We ran PBE on GeZr₂TiO₈ in No. 115 and found that its mass density is 5.440 g/cm³, its mean nearest-neighbour distance is 1.977 Å, its cell parameter a is 3.495 Å, its c-axis length is 10.77 Å and its average Ge-site bond length (4 nearest neighbors) is 1.949 Å.
When Ge₅C in No. 119 is calculated with r2SCAN, the mass density is 5.499 g/cm³, the mean nearest-neighbour distance is 2.271 Å, the cell parameter a is 3.750 Å, the c-axis length is 16.11 Å and the average C-site bond length (4 nearest neighbors) is 2.155 Å.
In the lab, VO2 (VO2(B), C2/m) at ambient pressure shows a density of 4.05 g/cm³. When VO₂(B) in No. 12 (at a pressure of 3 GPa) is calculated with PBE, the mass density is 4.069 g/cm³, the mean nearest-neighbour distance is 1.809 Å and the minimum distance from V to any other atom is 1.700 Å.
When Li₂ClI in No. 166 is calculated with PBE, the mass density is 3.295 g/cm³, the mean nearest-neighbour distance is 2.759 Å, the cell parameter a is 3.987 Å, the c-axis length is 19.35 Å and the average Li-site bond length (6 nearest neighbors) is 2.815 Å.
We ran PBE on IrRuK₄O₆ in No. 5 and found that its mass density is 5.247 g/cm³, its mean nearest-neighbour distance is 2.220 Å, its cell parameter a is 5.777 Å, its cell parameter along the b axis is 9.997 Å, its c-axis length is 6.305 Å and its lattice angle β of the conventional cell is 108.4 °.
We ran r2SCAN on Ga5P4As in Cm and found that its mass density is 4.388 g/cm³, its mean nearest-neighbour distance is 2.367 Å, its cell parameter a is 12.88 Å, its cell parameter along the b axis is 3.885 Å, its c-axis length is 9.514 Å and its lattice angle β of the conventional cell is 119.5 °.
In experiments on SiO2 (Pbcn), the density is 4.3 g/cm³ (seifertite) and a = 4.099, b = 5.018, c = 4.547 Å (powder, on the paper's own axes). When α-PbO2-type SiO₂ is calculated with PBEsol, the mass density is 4.314 g/cm³, the mean nearest-neighbour distance is 1.769 Å, the cell parameter a is 4.082 Å, the cell parameter along the b axis is 5.041 Å, the c-axis length is 4.496 Å and the average Si-site bond length (6 nearest neighbors) is 1.787 Å.
When NbVHf₂O₈ in No. 25 is calculated with PBEsol, the mass density is 8.448 g/cm³, the mean nearest-neighbour distance is 2.008 Å, the cell parameter a is 3.483 Å, the cell parameter along the b axis is 3.503 Å, the c-axis length is 10.13 Å and the average V-site bond length (4 nearest neighbors) is 2.011 Å.
When GaAlN2 in P3m1 (P3m1 order with 33% unlike pairs) is calculated with PBEsol, the mass density is 4.743 g/cm³, the mean nearest-neighbour distance is 1.910 Å, the cell parameter a is 3.147 Å and the c-axis length is 15.28 Å.
We ran PBE+D3(BJ) on Mg₂PBr in No. 160 and found that its mass density is 2.502 g/cm³, its mean nearest-neighbour distance is 2.482 Å, its cell parameter a is 4.237 Å, its c-axis length is 20.43 Å and its average Br-site bond length (3 nearest neighbors) is 2.733 Å.
In the lab, TiFeO3 (R3c) shows a density of 4.9 g/cm³ (wangdaodeite (LiNbO3 type)) and a = 5.123, c = 13.76 Å (powder diffraction). We ran PBEsol on lithium niobate-type TiFeO₃ and found that its mass density is 5.040 g/cm³, its mean nearest-neighbour distance is 1.926 Å, its cell parameter a is 5.016 Å, its c-axis length is 13.76 Å and its average Fe-site bond length (6 nearest neighbors) is 2.048 Å.
When Sn7Ge in P-43m (+0.75% biaxial strain in the (110) plane) is calculated with PBE, the mass density is 5.289 g/cm³, the mean nearest-neighbour distance is 2.797 Å, the shortest Sn nearest-neighbour distance is 2.747 Å, the d_max from Sn to its first coordination shell is 2.882 Å and the strain perpendicular to the (110) plane is -0.493 %.
When Mo6CoAg in Pm-3 (+0.8% biaxial strain in the (001) plane) is calculated with PBEsol, the mass density is 10.29 g/cm³, the mean nearest-neighbour distance is 2.473 Å, the shortest Co nearest-neighbour distance is 2.722 Å, the d_max from Co to its first coordination shell is 2.748 Å and the strain perpendicular to the (001) plane is -0.480 %.
When ReSSe in P-6m2 is calculated with PBE+D3(BJ), the mass density is 9.210 g/cm³, the mean nearest-neighbour distance is 2.467 Å, the cell parameter a is 3.164 Å, the c-axis length is 12.37 Å and the average Re-site bond length (6 nearest neighbors) is 2.467 Å.
As measured, LiSi (I41/a) has a density of 1.852 g/cm³. We ran r2SCAN on LiSi in Immm and found that its mass density is 1.514 g/cm³, its mean nearest-neighbour distance is 2.389 Å, its cell parameter a is 4.249 Å, its cell parameter along the b axis is 5.518 Å, its c-axis length is 6.552 Å and its average distance from the Si site to the atoms in its nearest-neighbour shell is 2.189 Å.
When SnHfSr₂O₆ in No. 123 is calculated with PBEsol, the mass density is 6.927 g/cm³, the mean nearest-neighbour distance is 2.205 Å, the cell parameter a is 5.764 Å, the c-axis length is 4.102 Å and the average Hf-site bond length (6 nearest neighbors) is 2.049 Å.